Computed values

At the AM05 level, Ni3Rh5Ir (space group P31m, no. 157) shows a V/N of 12.6 Å3/atom.
At the r²SCAN+D3(BJ)-ATM+SOC level, GeTiO4 (space group Cc, no. 9) (-2% isotropic strain within the (100) plane) shows a V/N of 18.3 Å3/atom.
When SnZr3 (Pm-3n) is measured, the volume is 22.31 Å³/atom (diffraction). According to PBEsol, SnZr3 (space group Pm-3m, no. 221) has a V/N of 21.5 Å3/atom.
At the HSE06 level, HgLaSi (space group I41md, no. 109) shows a V/N of 24.7 Å3/atom.
Experimentally, H2P2ZrO6 (P-3m1) has a volume of 12.89 Å³/atom (diffraction). At the r²SCAN+D3(BJ) level, H2P2ZrO6 (space group P-3, no. 147) shows a V/N of 12.4 Å3/atom.
According to HSE06, GeC (germanium carbide) (space group P42/mnm, no. 136) has a V/N of 12.4 Å3/atom.
At the r2SCAN level, ZrTi2AgIn2 (space group I4/mmm) shows a V/N of 19.2 Å3/atom.
At the PET-OMat-S (machine-learned potential) level, InAlB2P4 (space group Pmm2) (at 7.5 GPa) shows a V/N of 15.9 Å3/atom.
At the PET-MAD-S 1.6 (machine-learned potential) level, CdCa2O3 (space group P-3m1, no. 164) shows a V/N of 13.5 Å3/atom.
According to MACE-MPA-0 (machine-learned potential), inverse perovskite InTi3N has a V/N of 14.9 Å3/atom.
At the vdW-DF-cx level, Al2BP3 (space group P3m1) (-1% biaxial strain in the (0001) plane) shows a V/N of 17.3 Å3/atom.
At the PBEsol level, SnAl3Ta2 (space group Fmmm, no. 69) shows a V/N of 21.4 Å3/atom.
At the HSE06 level, RuMoV2N2 (space group C2, no. 5) shows a V/N of 10.8 Å3/atom.
At the r²SCAN+D3(BJ) level, AuPS2 (space group Pm, no. 6) (-1% isotropic strain within the (100) plane) shows a V/N of 21.6 Å3/atom.
According to PET-OMAD-S (machine-learned potential), AlGa2PSb2 (space group Imm2, no. 44) has a V/N of 25.6 Å3/atom.
According to PBEsol, LaAgCdSb2 (space group P3m1) (at 1 GPa) has a V/N of 27.0 Å3/atom.
At the r2SCAN level, OsSi4Sb4 (space group P1) shows a V/N of 23.0 Å3/atom.
As measured, unstrained InN (P63mc) has a volume of 15.39 Å³/atom (diffraction). At the GFN1-xTB (tight binding) level, InN (indium nitride) (space group F-43m, no. 216) (-4.5% isotropic strain within the (110) plane) shows a V/N of 16.6 Å3/atom.
As measured, LuOBr (P4/nmm) has a volume of 19.73 Å³/atom (293 K, diffraction). According to rVV10, LuOBr (lutetium oxybromide) (space group P4/nmm, no. 129) has a V/N of 20.0 Å3/atom.
In the lab, SnPt (P63/mmc) shows a volume of 19.81 Å³/atom (diffraction). According to CHGNet 0.3.0 (machine-learned potential), niggliite (SnPt) (remark: doubtful: it relaxed to a cell whose proportions differ from the given one's by over 8%) has a V/N of 20.7 Å3/atom.
At the optB86b-vdW level, Al2PSb (space group R3m, no. 160) shows a V/N of 25.0 Å3/atom.
At the LAK level, L12 AuPd3 (space group Pm-3m, no. 221) shows a V/N of 17.0 Å3/atom.
According to LDA, PbSnSSe (space group P2/m) (-0.5% uniaxial strain along [100]) has a V/N of 25.8 Å3/atom.
At the r2SCAN level, AlGa2P2As (space group P-3m1, no. 164) (external pressure of 1.5 GPa) shows a V/N of 17.0 Å3/atom.
According to HSE06+D3(BJ), NbS2 (space group R-3m) (-1% biaxial strain in the (0001) plane) has a V/N of 18.1 Å3/atom.
According to TM, Mg5S4Te (space group I-4m2, no. 119) has a V/N of 24.2 Å3/atom.
According to PBEsol, NbRu2Ti (space group Fm-3m) has a V/N of 14.8 Å3/atom.
According to r2SCAN, In2PtRhTi2 (space group P-6m2, no. 187) has a V/N of 16.9 Å3/atom.
In the lab, Au (Fm-3m) shows a volume of 16.88 Å³/atom (293 K, diffraction). At the r2SCAN level, body-centered cubic gold shows a V/N of 17.5 Å3/atom.
At the rev-vdW-DF2 level, Ti2NbC (space group C2/m) shows a V/N of 14.1 Å3/atom.
At the LDA level, CuPt (space group Pmmn, no. 59) shows a V/N of 13.0 Å3/atom.
At the HSE06 level, BiAu2In (space group Pm, no. 6) (remark: doubtful: it relaxed to a cell whose proportions differ from the given one's by over 8%) shows a V/N of 22.9 Å3/atom.